Computed values

Experiment gives BaFBr (P4/nmm) a volume of 25.20 Å³/atom (diffraction). When BaFBr (space group Pnma) is calculated with r2SCAN+D3(BJ), the atomic volume is 30.8 Å3/atom. When sodium bismuth sulfide (space group R-3m) is calculated with BEEF-vdW, the atomic volume is 24.5 Å3/atom. We ran PBEsol on LiLaScCd (space group F-43m) and found that its formation energy per atom is -0.06 eV/atom. We ran rev-vdW-DF2 on RuAl (space group P2/m) and found that its density of states N(E) averaged over approximately E$_F$ ± 0.2 eV is 0.593 states/eV per atom. Measurements on ZnS (P63mc) find a band gap of 3.91 eV (2H, 2 K, gap at Gamma). We ran DD-r2SCANH on wurtzite ZnS (space group P63mc) and found that its calculated E$_g$ is 3.91 eV. When Ba2IrO4 (space group I4/mmm) is calculated with TM, the atomic volume is 15.4 Å3/atom. When Zr$_3$Ga (space group Pm-3n) is calculated with r²SCAN, the density of states N(E) averaged over approximately E$_F$ ± 0.2 eV is 1.033 states/eV per atom, the Hill shear modulus is 55.85 GPa, the isotropic Young's modulus in the Voigt–Reuss–Hill (VRH) scheme is 142.3 GPa, the elastic stiffness coefficient c$_{11}$ is 196.8 GPa, the elastic stiffness coefficient c$_{12}$ is 58.84 GPa and the elastic stiffness coefficient c$_{44}$ is 48.48 GPa. We ran MACE-MPA-0 (machine-learned potential) on LaCu$_4$In (space group F-43m) and found that its atomic volume is 17.0 Å3/atom. When Cs$_3$F$_2$Br (space group P-3m1) (using the Cs$_3$F$_2$Cl cell parameters) is calculated with HISS, the calculated E$_g$ is 6.10 eV. When AgAlSnTe$_4$ (space group I-4) is calculated with PBEsol (remark: without LO-TO splitting), the highest Γ-point phonon frequency is 308 cm⁻¹. When Cd$_3$ZnS$_4$ (space group P3m1) is calculated with GW (G0W0 from HSE06), the calculated E$_g$ is 2.62 eV. We ran HSE06+D3(BJ) on NbW$_2$S$_4$Te$_2$ (space group Cm) (4.5 GPa) and found that its calculated E$_g$ is 0.00 eV. When MgAu5 (space group P-62m) is calculated with PET-OMat-S (machine-learned potential), the atomic volume is 17.9 Å3/atom. When Pd$_2$Ag$_3$ (space group C2/m) is calculated with r²SCAN, the lowest ω$_{opt}$(Γ) (< 0 if imaginary) is 113.2 cm⁻¹. We ran DSH on MgHfSiO5 (space group Cc) (at 8 GPa) and found that its calculated E$_g$ is 8.11 eV. When Pt$_5$Al$_3$ (space group Cmmm) is calculated with PBEsol, the B$_0$ is 227 GPa. We ran PBEsol on Hg2MgZn3S4Se2 (space group Pm) and found that its atomic volume is 22.7 Å3/atom. When La2O2S (P-3m1) is measured, the formation enthalpy is -1724 kJ/mol, or -3.573 eV/atom (powder, average of compiled experimental values). We ran PBEsol on lanthanum oxysulfide (space group Pnnm) and found that its formation energy per atom is -3.14 eV/atom. When HgCd$_3$S$_2$Se$_2$ (space group R3m) is calculated with optB86b-vdW, the formation energy per atom is -0.50 eV/atom. We ran MACE-MPA-0 (machine-learned potential) on KPN2 (space group Fd-3m) (remark: without LO-TO splitting) and found that its highest Γ-point phonon frequency is 1227 cm⁻¹. When PdTeO3 (space group P21/m) (+0.5% biaxial strain in the (001) plane) is calculated with HSE06, the calculated smallest valence-to-conduction band gap at the same k-point is 2.511 eV. When Ti$_4$Pt$_4$In$_2$BiSb (space group I-4) is calculated with AM05, the calculated smallest valence-to-conduction band gap at the same k-point is 0.683 eV. We ran r²SCAN on SbAsN$_6$ (space group R3) (+1% [11-20] uniaxial strain) (remark: without LO-TO splitting) and found that its highest Γ-point phonon frequency is 893 cm⁻¹. We ran optB86b-vdW on CaLaNi$_2$As$_2$ (space group P-3m1) and found that its density of states N(E) averaged over approximately E$_F$ ± 0.2 eV is 0.442 states/eV per atom. We ran PET-MAD-S 1.6+D3(BJ) (machine-learned potential) on FrLiHgTeSe (space group C222$_1$) and found that its atomic volume is 32.0 Å3/atom. Measurements on TiNi3 (hexagonal, P63/mmc) find a formation enthalpy of -139.3 kJ/mol (298 K). When L12 TiNi$_3$ (space group Pm-3m) is calculated with RPA@PBEsol (remark: doubtful: it includes the strain energy of another functional's geometry), the formation energy per atom is -0.43 eV/atom. When Pb$_2$Si$_3$Ge$_5$ (space group R3m) is calculated with r²SCAN, the atomic volume is 25.2 Å3/atom. We ran MACE-MPA-0 (machine-learned potential) on LaAgOSe (space group P4/nmm) (+2% [001] uniaxial strain) and found that its lowest ω$_{opt}$(Γ) (< 0 if imaginary) is 37.00 cm⁻¹. We ran HISS+SOC on In7PAs6 (space group R3m) (at 2 GPa) and found that its calculated E$_g$ is 0.98 eV. When anti-CdI2-type dititanium oxide is calculated with HSE12s, the lowest ω$_{opt}$(Γ) (< 0 if imaginary) is 188.3 cm⁻¹. We ran PET-OMat-S+D3(BJ) (machine-learned potential) on CuAgAl2C2O2Cl8 (space group P1) (+0.75% uniaxial strain along [010]) and found that its atomic volume is 23.8 Å3/atom. We ran HSE06 on Ga$_4$Se$_3$S$_5$ (space group P1) (+2.4% isotropic strain within the (001) plane) and found that its calculated smallest valence-to-conduction band gap at the same k-point is 1.910 eV.